Computed values

Q: What does DFT-r2SCAN give for intermetallic NiRh₂Zn (Fm-3m, #225)?
A: The maximum on-site magnetic moment is 1.16 μ_B, the μ0M is 0.51 T, the unsigned degree of spin polarisation at EF is 17 % and the lowest energy among non-FM spin configurations, referenced to FM is 47.9 meV per magnetic atom.

Task: estimate the DFT-HSE06 result for CaGd₂BeAl₂Si₂O₁₂ (I4₁/acd, #142) (remark: the magnetic order is undecided).
Answer: maximum on-site magnetic moment 6.87 μ_B, μ0M 0.00 T and lowest energy among non-FM spin configurations, referenced to FM 0.0 meV per magnetic atom

Q: What does DFT-r2SCAN give for the nickel iron sulfide Ni₅Fe₄S₄ (I4/m, #87)?
A: The maximum on-site magnetic moment is 3.04 μ_B, the μ0M is 0.00 T, the unsigned degree of spin polarisation at EF is 0.00 % and the lowest energy among non-FM spin configurations, referenced to FM is -25 meV per magnetic atom.

Q: What does DFT-r2SCAN give for VNiB3 (Cmcm) (remark: the magnetic order is undecided)?
A: The maximum on-site magnetic moment is 0.17 μ_B, the μ0M is 0.00 T, the unsigned degree of spin polarisation at EF is 0.00 % and the lowest energy among non-FM spin configurations, referenced to FM is -1 meV per magnetic atom.

Task: estimate the DFT-r2SCAN result for Fe2Pd2PtAl (P2/m).
Answer: maximum on-site magnetic moment 3.23 μ_B, μ0M 0.00 T, unsigned degree of spin polarisation at EF 0.00 % and lowest energy among non-FM spin configurations, referenced to FM -26 meV per magnetic atom

Q: What does DFT-r2SCAN give for Ag14Hg6TcSi7O28 (C2) (remark: the magnetic order is undecided)?
A: The maximum on-site magnetic moment is 2.09 μ_B, the μ0M is 0.06 T, the unsigned degree of spin polarisation at EF is 5 % and the lowest energy among non-FM spin configurations, referenced to FM is -1 meV per magnetic atom.

Task: estimate the r2SCAN+rVV10 result for the barium titanium oxide Ba₇Ti₈O₂₄ (Pm-3m, #221) (remark: the magnetic order is undecided).
Answer: maximum on-site magnetic moment 0.10 μ_B, μ0M 0.05 T, unsigned degree of spin polarisation at EF 79 % and lowest energy among non-FM spin configurations, referenced to FM 1.5 meV per magnetic atom

Task: estimate the DFT-r2SCAN result for CoIr3 (I4/mmm).
Answer: maximum on-site magnetic moment 2.08 μ_B, μ0M 0.57 T, unsigned degree of spin polarisation at EF 22 % and lowest energy among non-FM spin configurations, referenced to FM 5 meV per magnetic atom

Task: estimate the DFT-r2SCAN result for the manganese molybdenum nitride Mn₂MoN₃ (P6₃/mmc, #194).
Answer: maximum on-site magnetic moment 3.43 μ_B, μ0M 0.00 T, unsigned degree of spin polarisation at EF 0.00 % and lowest energy among non-FM spin configurations, referenced to FM -199 meV per magnetic atom

Task: estimate the DFT-r2SCAN result for Ag16MnAl7SiB7O32 (P1) (remark: the magnetic order is undecided).
Answer: maximum on-site magnetic moment 3.77 μ_B, μ0M 0.08 T and lowest energy among non-FM spin configurations, referenced to FM -1 meV per magnetic atom

Q: What does DFT-r2SCAN give for Ca4SnO2 (Pnma) (remark: the magnetic order is undecided)?
A: The maximum on-site magnetic moment is 0.04 μ_B, the μ0M is 0.06 T and the unsigned degree of spin polarisation at EF is 59 %.

Q: What does DFT-r2SCAN give for the europium gallium oxide Eu₃GaO (I4/mcm, #140)?
A: The maximum on-site magnetic moment is 6.67 μ_B, the μ0M is 0.00 T, the unsigned degree of spin polarisation at EF is 0.00 % and the lowest energy among non-FM spin configurations, referenced to FM is -16.8 meV per magnetic atom.

Q: What does DFT-r2SCAN give for the rubidium sodium niobium fluoride Rb₂NaNbF₆ (P2₁/c, #14) (remark: the magnetic order is undecided)?
A: The maximum on-site magnetic moment is 0.99 μ_B and the μ0M is 0.14 T.

Q: What does r2SCAN+rVV10 give for the barium iron selenide BaFe₂Se₃ (Pm, #6)?
A: The maximum on-site magnetic moment is 3.17 μ_B, the μ0M is 0.00 T and the lowest energy among non-FM spin configurations, referenced to FM is -179 meV per magnetic atom.
As measured, BaFe2Se3 (orthorhombic Pnma) has an ordered moment of 2.8 μB (powder, for Fe, neutron scattering).

Task: estimate the DFT-r2SCAN result for the potassium copper rhodium oxide KCu₃Rh₆O₁₂ (P-62m, #189) (remark: the magnetic order is undecided).
Answer: maximum on-site magnetic moment 0.16 μ_B, μ0M 0.00 T, unsigned degree of spin polarisation at EF 0.00 % and lowest energy among non-FM spin configurations, referenced to FM 0.0 meV per magnetic atom

Q: What does r2SCAN+rVV10 give for K₂VTe₃O₁₂ (R-3m, #166) (remark: the magnetic order is undecided)?
A: The maximum on-site magnetic moment is 0.74 μ_B, the μ0M is 0.05 T and the lowest energy among non-FM spin configurations, referenced to FM is -2 meV per magnetic atom.

Task: estimate the r2SCAN+rVV10 result for intermetallic UTa₃ (Fm-3m, #225).
Answer: maximum on-site magnetic moment 1.19 μ_B, μ0M 0.00 T, unsigned degree of spin polarisation at EF 0.00 % and lowest energy among non-FM spin configurations, referenced to FM -22 meV per magnetic atom

Task: estimate the DFT-r2SCAN result for CoSeS (P2₁3, #198).
Answer: maximum on-site magnetic moment 1.08 μ_B, μ0M 0.25 T, unsigned degree of spin polarisation at EF 100 % and lowest energy among non-FM spin configurations, referenced to FM 87 meV per magnetic atom

Task: estimate the DFT-r2SCAN result for MoNF (Pmma, #51).
Answer: maximum on-site magnetic moment 0.54 μ_B, μ0M 0.00 T, unsigned degree of spin polarisation at EF 0.00 % and lowest energy among non-FM spin configurations, referenced to FM -38 meV per magnetic atom

Task: estimate the r2SCAN+rVV10 result for GdHg23Cd8PS31 (Cm) (remark: the magnetic order is undecided).
Answer: maximum on-site magnetic moment 6.97 μ_B, μ0M 0.05 T and lowest energy among non-FM spin configurations, referenced to FM 0.0 meV per magnetic atom

Q: What does r2SCAN+U give for the gallium chromium oxide Ga₅Cr₇O₁₇ (Cmcm, #63)?
A: The maximum on-site magnetic moment is 2.42 μ_B, the μ0M is 0.00 T and the lowest energy among non-FM spin configurations, referenced to FM is -28 meV per magnetic atom.

Q: What does DFT-r2SCAN give for the titanium manganese iron germanide Ti₂MnFe₃Ge₂ (P-4m2, #115) (remark: the magnetic order is undecided)?
A: The maximum on-site magnetic moment is 0.98 μ_B, the μ0M is 0.12 T, the unsigned degree of spin polarisation at EF is 92 % and the lowest energy among non-FM spin configurations, referenced to FM is 4 meV per magnetic atom.

Task: estimate the DFT-r2SCAN result for intermetallic Y₂CuAl (Amm2, #38) (remark: the magnetic order is undecided).
Answer: maximum on-site magnetic moment 0.11 μ_B, μ0M 0.07 T and unsigned degree of spin polarisation at EF 27 %

Task: estimate the DFT-r2SCAN result for Sc6V7W2N5 (P4/nmm).
Answer: maximum on-site magnetic moment 1.27 μ_B, μ0M 0.00 T, unsigned degree of spin polarisation at EF 0.00 % and lowest energy among non-FM spin configurations, referenced to FM -26 meV per magnetic atom